First-principles data

With DFT (PBE), we obtain for intermetallic CsRb (space group P4/mmm) a density of states within about 0.2 eV of the Fermi level of 1.029 states/eV per atom and a mean Fermi velocity of 4.684 10⁵ m/s.
Calculations on chalcopyrite CuGaSe2 (space group I-42d) with PET-MAD-S 1.6 (machine-learned potential) yield a volume of 22 Å³/atom. In the lab, CuGaSe2 (I-42d) shows a volume of 21.76 Å³/atom (293 K, diffraction).